monoclinic ordered W0.5Mo0.5Si2 (C2/m), (100) face, 3.9 Å film by DFT-LDA => D(E) averaged from about 0.2 eV below to about 0.2 eV above E_F 1.177 states/eV per atom
Al2Cu (P-3m1), (10-10) surface, 4.9 Å film by DFT (PBE) => D(E) averaged from about 0.2 eV below to about 0.2 eV above E_F 0.470 states/eV per atom
rhombohedral ordered PbSe0.8Te0.2 (R-3m), (11-20) face, 8.7 Å film by DFT-LDA => electron affinity (EA) 4.1 eV
ZrTi2N3 (I4/mmm) by DFT (PBEsol) => D(E) averaged from about 0.4 eV below to about 0.4 eV above E_F 0.403 states/eV per atom
orthorhombic Sb2Se3 (Pnma), 2D sheet, 2 layers by PBE+D3(BJ) => m_h* (harmonic average over directions) 0.801 m0
Cd3Hg3Se2Te4 (P3m1), In substituting for Cd (next to 3 Se and 1 Te), 1 in 9 by DFT (PBEsol) => substitutional energy 0.6 eV
MgHg3ZnTe5 (Imm2), (100) surface, 9.1 Å film by optB88-vdW => calculated minimum direct band gap 1.262 eV
rhombohedral LiWO3 (R-3c) by DFT (PBEsol) => D(E) averaged from about 0.4 eV below to about 0.4 eV above E_F 0.276 states/eV per atom
monoclinic InGa5As6 (Cm) by DFT (PBEsol) => shortest interatomic distance d_min 2.450 Å
RbAgHfTe3 (P21/m), (010) surface, 8.3 Å film by PW91 => ionisation energy 4.5 eV
cubic CaMg3Se4 (Pm-3m) by r2SCAN meta-GGA => compression modulus 62 GPa
monoclinic Na2BiSbO4 (C2), (100) face, 11.8 Å film by MACE-MPA-0 (machine-learned potential) => surface energy γ 0.4 J m-2
tetragonal LaNi2Ge2 (I4/mmm), (100) face, 8.3 Å film by r²SCAN+rVV10 (remark: doubtful: it includes the strain energy of another functional's geometry) => surface energy γ 1.5 J m-2
rhombohedral ordered Mg0.5Zn0.5O (R-3m), (10-10) face, 5.3 Å film by PBE+D3 => ionisation energy 4.9 eV
cubic ordered Sn0.5Ge2.5N4 (F-43m), point defect V_Ge× (6-fold site), 28-atom cell, from the pure elements by LAK (remark: doubtful: it includes the strain energy of another functional's geometry) => energy of formation 7.4 eV
r-BN (R3m), 2D sheet, 2 layers by DFT-LDA => electron effective mass m* 0.50 m0
cubic ordered Mg0.25Zn0.75O (Pm-3m), point defect Zn_Mg×, 32-atom cell, from the pure elements by DFT (PBE) => energy of formation 2.9 eV
brownmillerite Sr2In2O5 (Ima2) by DFT (PBEsol) => cell parameter a 15.71 Å, lattice parameter b 6.051 Å, lattice parameter c 5.817 Å [measured: a = 15.84, b = 6.049, c = 5.81 Å (diffraction, on the paper's own axes)]
SnSiO4 (P-421m), (100) surface, 6.8 Å film by PET-OMAD-S (machine-learned potential) => surface energy γ 1.1 J m-2
rhombohedral Al2AsBi (R3m), (11-20) face, 8.6 Å film by DFT (PBEsol) => ionisation energy 4.6 eV
trigonal InGa3Se3S (P3m1), point defect V_Se× (site 1 of 3), 32-atom cell by PBE0 => calculated width of the largest electronic gap close to E_F 1.726 eV, calculated gap between the highest occupied and lowest unoccupied levels 1.726 eV
cubic VN (F-43m), (110) face, 13.8 Å film by DFT (PBEsol) (remark: doubtful: it includes the strain energy of another functional's geometry) => surface energy γ 1.7 J m-2
Cd6SSe3Te2 (P3m1), Br substituting for Te (site 2 of 2), 1 in 6 by DFT (PBEsol) (remark: doubtful) => substitutional energy 0.0 eV
orthorhombic GaAl3P3As (Pmm2) by DFT (PBE) => cell parameter a 3.935 Å, lattice parameter b 3.935 Å, lattice parameter c 11.11 Å
rock-salt ZrC (Fm-3m) by RPBE => D(E) averaged from about 0.4 eV below to about 0.4 eV above E_F 0.154 states/eV per atom
Ta5NbN6 (Pm), neutral N vacancy (site 6 of 6), 24-atom cell, from the pure elements by SevenNet-0 (machine-learned potential) => energy of formation 2.0 eV
β-Ge3N4, (0001) face, 6.2 Å film by DFT (PBEsol) => mean nearest-neighbour distance 1.799 Å, distance between the top and bottom atomic planes of the slab 5.308 Å, shortest interatomic distance d_min 1.751 Å
trigonal ordered InP0.5As0.5 (P3m1) by GFN1-xTB (tight binding) => Voigt–Reuss–Hill shear modulus 19.52 GPa, E_Hill 52.88 GPa, single-crystal elastic constant C11 88.09 GPa, single-crystal elastic constant C12 48.81 GPa, single-crystal elastic constant C13 40.57 GPa, single-crystal elastic constant C33 109.5 GPa
trigonal SnSi2Ge3 (P3m1), point defect Sb_Ge (next to 4 Si), 1 in 12 by DFT (PBE) => D(E) averaged from about 0.4 eV below to about 0.4 eV above E_F 0.164 states/eV per atom
cubic YTaW4 (F-43m), point defect Zr_Ta, 1 in 4 by PET-OMat-S (machine-learned potential) => substitutional energy -0.5 eV
FeSi-type CrSi, (001) face, 6.8 Å film by WC (remark: doubtful: it includes the strain energy of another functional's geometry) => surface energy γ 2.6 J m-2
rhombohedral Ga4C3 (R-3m), point defect C_i×, 28-atom cell by DFT (PBEsol) => maximum displacement of a host atom from its unrelaxed position 0.545 Å